Calculated properties

compound, space group, theory, average volume per atom [A^3/atom], measured
ZrICl2, Amm2, r²SCAN+rVV10, 31.6, -
Ag₂Gd, "I4/mmm, no. 139", DFT (PBE), 22.4, volume = 21.84 Å³/atom (diffraction)
KInO2, I-42d, DFT (r2SCAN), 17.9, -
FeO (iron monoxide), "P4₂/mmc, no. 131", r²SCAN+U, 12.2, "FeO (R-3m): volume = 10.04 Å³/atom (12 K, diffraction)"